Computed values

- gallium aluminum arsenide GaAl2As3 in Cc: HSE06 volume 23 A^3/atom
- potassium tungsten oxide K12WO6 in R-3: r²SCAN volume 36 A^3/atom
- ReMn2CuSi5 in Imm2: r²SCAN volume 12 A^3/atom
- Be2Sn2AsP3 in C2: r²SCAN volume 20 A^3/atom
- 2H-AlCuO2: r²SCAN volume 10 A^3/atom [experiment: volume 9.99 Å³/atom (diffraction)]
- K-Cd-Tl-Pb compound K6CdTl6Pb6 in R-3: r²SCAN volume 37 A^3/atom
- BiGeNaS4 in P4/nnc: r2SCAN+rVV10 volume 26 A^3/atom
- PtSSi in R3m: r2SCAN+D4 volume 18 A^3/atom